Nb3PuBa4O12 [#229] by r2SCAN+U -> volume per atom 14.8 Å3/atom
PdNb5 [#65] by DFT (r2SCAN) -> volume per atom 17.4 Å3/atom
PdRhFe4 [#216] by DFT (r2SCAN) -> volume per atom 12.9 Å3/atom
Sn3Rh4P [#6] by DFT (r2SCAN) -> volume per atom 17.5 Å3/atom
RhCaSr [#64] by DFT (r2SCAN) -> volume per atom 30.5 Å3/atom
Zn8TaZr3 [#160] by DFT (r2SCAN) -> volume per atom 16.0 Å3/atom
Cs2PdCl4 [P4/mmm] by r2SCAN+rVV10 -> volume per atom 36.0 Å3/atom [observed: volume = 36.76 Å³/atom (diffraction)]
C12H20AuF6N4Sb [P-1] by r2SCAN+rVV10 -> volume per atom 9.5 Å3/atom [observed: volume = 10.53 Å³/atom (200 K, diffraction)]